Computed values

## orthorhombic Mg2CdZnSe3S in Amm2, #38
AM05 results
V/N: 25.1 A^3/atom

## trigonal Sn3Ge2Si3 in P3m1, #156
DFT-r2SCAN results
V/N: 26.0 A^3/atom

## cubic LiMgHgP in F-43m, #216
DFT (LDA) results
V/N: 17.2 A^3/atom

## rhombohedral Gd2B in R-3m, #166
DFT-PBEsol results
V/N: 24.6 A^3/atom

## monoclinic K2LuInO4 in P2/m, #10
MACE-MPA-0+D3(BJ) (machine-learned potential) results
V/N: 14.9 A^3/atom

## Li2CdSnS4 in I-42m
DFT-r2SCAN results
V/N: 22.7 A^3/atom
lab value: Li2CdSnS4 (Pmn21): volume 22.48 Å³/atom (296 K, diffraction)

## tetragonal ZrNbN2 in P4/mmm, #123
SevenNet-0 (machine-learned potential) results
V/N: 11.8 A^3/atom

## spinel MgV2O4 in Fd-3m, +3% biaxial strain in the (001) plane
DFT-PBEsol results
remark: not the ground state
V/N: 10.4 A^3/atom
lab value: unstrained MgV2O4 (Fd-3m): volume 10.66 Å³/atom (diffraction)

## tetragonal Ta4CoP in I422, #97
HISS results
V/N: 15.2 A^3/atom

## NaAsH2 in Cm
DFT-r2SCAN results
V/N: 16.6 A^3/atom

## tetragonal MgZr2Au3 in P4/mmm, #123
vdW-DF-cx results
V/N: 18.5 A^3/atom

## trigonal CsRbLiInH6 in P3m1, #156
PET-OMat-S (machine-learned potential) results
V/N: 17.6 A^3/atom

## trigonal Ir3Si2 in P-3m1, #164
DFT-r2SCAN results
V/N: 14.1 A^3/atom

## wurtzite InAs in P6_3mc, #186
BEEF-vdW results
V/N: 30.3 A^3/atom
lab value: InAs (F-43m): volume 27.79 Å³/atom (diffraction)

## CdSe in Fm-3m, -1.2% biaxial strain in the (110) plane
AM05 results
V/N: 22.2 A^3/atom
lab value: unstrained CdSe (P63mc): volume 28.05 Å³/atom (diffraction)

## B20 RuSi, -1% [110] uniaxial strain
DFT-HSE06 results
V/N: 12.8 A^3/atom

## orthorhombic La2Al2O2Se3S in Pmc2_1, #26
HISS results
V/N: 19.4 A^3/atom

## Na3Hg2In3Te8 in P-4, at 1.5 GPa
DFT-PBEsol results
V/N: 35.0 A^3/atom

## hexagonal MoRu2Ni in P-6m2, #187, at p = 1.5 GPa
vdW-DF-cx results
V/N: 13.3 A^3/atom

## tetragonal MgIrGa in I4mm, #107, ε_biax = -1% in the (001) plane
DFT-r2SCAN results
V/N: 15.0 A^3/atom

## NbPd in Pmma
MACE-MPA-0 (machine-learned potential) results
V/N: 16.3 A^3/atom

## trigonal Mg4CdZnO6 in P-3m1, #164, -2.4% [0001] uniaxial strain
DFT-PBEsol results
V/N: 9.9 A^3/atom

## tetragonal Sr2RhAuN in P4/mmm, #123
PET-OMat-S (machine-learned potential) results
V/N: 22.4 A^3/atom

## HfGaAl2 in Fmmm
HISS results
V/N: 17.0 A^3/atom

## orthorhombic B5N3As2 in Imm2, #44
GFN1-xTB (tight binding) results
V/N: 8.6 A^3/atom

## tetragonal FeCoNi2 in P4/mmm, #123, ε_biax = -1% in the (001) plane
MEAM (force field) results
V/N: 11.2 A^3/atom

## hexagonal KGaGe in P6_3/mmc, #194
rSCAN results
V/N: 28.0 A^3/atom

## CdMg2Cu2 in I4/mmm
MS1 results
V/N: 18.2 A^3/atom

## rhombohedral RbCd4P2Bi in R-3m, #166
DFT-PBEsol results
V/N: 27.3 A^3/atom

## rhombohedral Li2Hg2PSb in R3m, #160, -1.5% [1-100] uniaxial strain
PET-MAD-S 1.6 (machine-learned potential) results
V/N: 21.9 A^3/atom

## orthorhombic Rb2K2SeS in Pmn2_1, #31
HSE12s results
V/N: 34.5 A^3/atom

## tetragonal MoIr in P4/mmm, #123
r2SCAN-L results
V/N: 15.0 A^3/atom
lab value: MoIr (Pmma): volume 14.64 Å³/atom (diffraction)